Na3PO4 in R3c / r2SCAN / E_form: -2.3 eV per atom [experimental value: Na3PO4 (tetragonal, P-421c): formation enthalpy -1917 kJ/mol (298 K)]
CsSrI3 in Cmcm / r²SCAN+rVV10 / E_form: -1.9 eV per atom
Y-Sn compound Y₅Sn₃ in P6₃/mcm, #193, treated as non-magnetic / r2SCAN / E_form: -0.9 eV per atom [experimental value: Y5Sn3 (P63/mcm): formation enthalpy -582.4 kJ/mol (calorimetry)]
O3 Sb1 Tl1 in P3̄1m, #162 / r²SCAN+rVV10 / E_form: -1.4 eV per atom
ytterbium cobalt germanide (YbCo₂Ge₂) in I4/mmm, #139 / r2SCAN / E_form: -0.5 eV per atom
Ge1 I3 Na1 in R3c, #161 / r²SCAN+rVV10 / E_form: -0.7 eV per atom
lithium bismuth oxide (LiBiO₂) in R3̄m, #166 / r²SCAN+rVV10 / E_form: -1.4 eV per atom
B1 Cl2 N1 Sr1 in P3̄m1, #164 / r²SCAN+rVV10 / E_form: -2.3 eV per atom
K-Ra-Ba-Pt compound KRaBaPt in P3m1, #156 / PBEsol / E_form: -0.4 eV per atom
Ca-Cu compound CaCu₅ in P6/mmm, #191 / r2SCAN / E_form: -0.1 eV per atom
GaNbTe in P4/nmm / r2SCAN / E_form: -0.4 eV per atom
ErIr3B2 in P6/mmm / r2SCAN / E_form: -0.8 eV per atom